First-principles data

According to DFT-r2SCAN, a neutral K monovacancy (next to 4 Bi, 1 K, 3 Na and 3 Rb) in RbK3Na2Bi2 (space group P3m1, trigonal) (32-site supercell) has a computed largest energy gap near the Fermi level of 0.411 eV and a computed HOMO-LUMO energy gap ΔEHL of 0.000 eV. Experiment gives BN (F-43m) a band gap of 6.4 eV (zincblende, 300 K). According to DD-PBE0, BN (space group F-43m) has a computed largest energy gap near the Fermi level of 6.260 eV and a computed HOMO-LUMO energy gap ΔEHL of 6.260 eV. According to DFT-HSE06, Ge substituting for In (site 3 of 4) in In4TeS3 (space group Pm) (25% Ge) has a computed largest energy gap near the Fermi level of 0.279 eV and a computed HOMO-LUMO energy gap ΔEHL of 0.000 eV. According to DFT-HSE06, Bi replacing Sr in double perovskite strontium aluminum tantalate (space group Fm-3m, cubic) (substitution level 1/8) has a computed largest energy gap near the Fermi level of 3.372 eV, a computed HOMO-LUMO energy gap ΔEHL of 1.450 eV, a net spin magnetisation per cell of 1 Bohr magnetons and a maximum local spin moment of 0.323 Bohr magnetons. In experiments on undoped BeSe (F-43m), the band gap is 4.0 eV. According to DFT-HSE06, Ir replacing Be in B3 beryllium selenide (substitution level 1/27) (remark: doubtful) has a computed largest energy gap near the Fermi level of 1.331 eV. When undoped Ba3Y4O9 (R3) is measured, the band gap is 5.59 eV (powder, diffuse reflectance). According to PBE0, La replacing Y (site 2 of 4) in Ba3Y4O9 (space group R3, rhombohedral) (substitution level 1/8) has a computed largest energy gap near the Fermi level of 5.482 eV and a computed HOMO-LUMO energy gap ΔEHL of 5.482 eV. According to optB88-vdW, Zr5S2Se8 (space group C2/m, monoclinic) has a computed largest energy gap near the Fermi level of 0.394 eV and a computed HOMO-LUMO energy gap ΔEHL of 0.394 eV. According to DFT-HSE06, Mg2Ac4Ni2O11N (space group Pm, monoclinic) (widely separated impurity pair) has a computed largest energy gap near the Fermi level of 1.551 eV, a computed HOMO-LUMO energy gap ΔEHL of 1.551 eV, a net spin magnetisation per cell of 2 Bohr magnetons and a maximum local spin moment of 0.684 Bohr magnetons. According to HSEsol, Be replacing Mg in chalcopyrite magnesium germanium diarsenide (substitution level 1/10) has a computed largest energy gap near the Fermi level of 1.543 eV and a computed HOMO-LUMO energy gap ΔEHL of 1.543 eV. According to rMS-RPBEl, Al replacing Ga in Ba2InGaO5 (space group Ima2, orthorhombic) (substitution level 1/4) has a computed largest energy gap near the Fermi level of 1.962 eV and a computed HOMO-LUMO energy gap ΔEHL of 1.962 eV. Measurements on undoped AlN (zinc blende, F-43m) find a band gap of 5.34 eV (indirect). According to DFT-r2SCAN, Co substituting for Al in AlN (space group F-43m) (12.5% Co) (remark: doubtful: the run may have ended in a false, metastable or unconverged electronic or spin state) has a computed largest energy gap near the Fermi level of 1.175 eV and a computed HOMO-LUMO energy gap ΔEHL of 0.000 eV. According to DFT-HSE06, AlVO4 (space group F-43m) has a computed largest energy gap near the Fermi level of 5.072 eV and a computed HOMO-LUMO energy gap ΔEHL of 5.072 eV. As measured, undoped Li2O (Fm-3m) has a band gap of 8.0 eV. According to DFT-HSE06, Ir replacing Li (3-fold site) in anticotunnite dilithium oxide (doped with 12.5% iridium) has a computed largest energy gap near the Fermi level of 0.300 eV and a computed HOMO-LUMO energy gap ΔEHL of 0.300 eV. In experiments on undoped Zn2SiO4 (willemite, R-3), the band gap is 5.4 eV. According to DFT-HSE06, B substituting for Si in Zn2SiO4-V (space group Imma) (1 in 4) has a computed largest energy gap near the Fermi level of 3.879 eV and a computed HOMO-LUMO energy gap ΔEHL of 0.000 eV. According to DFT-HSE06, neutral Te on the Se site (site 2 of 2) in Pb7S2Se3Te2 (space group P-1, triclinic) (28-site supercell) has a computed largest energy gap near the Fermi level of 0.850 eV and a computed HOMO-LUMO energy gap ΔEHL of 0.850 eV. In the lab, undoped BiTaO4 (P-1) shows a band gap of 3.06 eV (powder, UV-vis diffuse reflectance). At the vdW-DF-cx level, Re substituting for Ta (site 1 of 2) in BiTaO4 (space group P-1) (1 in 4) shows a computed largest energy gap near the Fermi level of 1.443 eV and a computed HOMO-LUMO energy gap ΔEHL of 0.000 eV.